DFT results

vdW-DF2 run on L21 SnNbNi2 finished: lattice constant a = 6.355 Å; vs observed: a = 6.156 Å (diffraction)
rev-vdW-DF2 run on cubic SnZrPd2 [Fm-3m] finished: lattice constant a = 6.595 Å; vs observed: a = 6.561 Å (cubic MnCu2Al-type full Heusler, 300 K, powder XRD)
r²SCANh run on trigonal bismuth telluroiodide (BiTeI) [P3m1] finished: lattice constant a = 4.386 Å, lattice constant c = 7.244 Å; vs observed: a = 4.31, c = 6.83 Å (CdI2 type (C6))
r²SCAN0 run on spinel ZnCr2S4 [Fd-3m] (remark: without LO-TO splitting) finished: highest zone-center phonon = 401 cm⁻¹
r²SCAN0 run on marcasite-type osmium diphosphide [Pnnm] finished: calculated band gap = 2.21 eV; vs observed: band gap = 1.2 eV (C18)
BEEF-vdW run on orthorhombic yttrium orthoferrite [Pnma] finished: lattice constant a = 5.667 Å, lattice constant b = 7.700 Å, lattice constant c = 5.313 Å; vs observed: a = 5.601, b = 7.613, c = 5.285 Å (295 K, powder XRD, on the paper's own axes)
B3LYP run on zincblende gallium phosphide, r2SCAN-optimized structure finished: calculated least direct gap = 2.99 eV; vs observed: smallest direct gap = 2.9 eV (300 K)
revPBE run on orthorhombic molybdenum borocarbide (Mo2BC) [Cmcm] finished: volume = 10.5 Å³ per atom